Computed values

IrNb3 [Pm-3n, No. 223] by PET-OMAD-S (machine-learned potential) => atomic volume 17 Å³ per atom; vs experiment: volume 16.92 Å³/atom (diffraction)